Within PBE+D3, perovskite gadolinium manganite is found to have a volume of 11.4 Å3/atom. Measurements on it find a volume of 11.59 Å³/atom (diffraction). lanthanum hexaboride (space group Pm3̄m, no. 221) was studied in r²SCAN, at 300 K with vibrations, where its volume equals 10.4 Å3/atom. When it is measured, the volume is 10.26 Å³/atom (diffraction). Within LDA, phenakite (beryllium silicate) is found to have a volume of 8.6 Å3/atom. In experiments on Be2SiO4 (R-3), the volume is 8.82 Å³/atom (diffraction). thallium tetrathiophosphate (space group Pnma, no. 62) was studied in HSE06, where its volume equals 29.0 Å3/atom. In the lab, Tl3PS4 (Pnma) shows a volume of 26.53 Å³/atom (diffraction). CsCl-type cesium auride (space group Pm3̄m, no. 221) was studied in PBE0, where its volume equals 41.8 Å3/atom. As measured, it has a volume of 38.71 Å³/atom (diffraction). potassium tetracyanocadmate (space group Fd3̄m, no. 227) was studied in RPBE, where its volume equals 27.2 Å3/atom. As measured, K2Cd(CN)4 (Fd-3m) has a volume of 24.06 Å³/atom (diffraction). α-TeO2 (space group P41212) was studied in revPBE, where its volume equals 17.3 Å3/atom. Experimentally, it has a volume of 14.70 Å³/atom (diffraction). Within revTPSS, rhombohedral Bi2Te3 (space group R-3m) is found to have a volume of 34.9 Å3/atom. Experimentally, it has a volume of 33.95 Å³/atom (diffraction).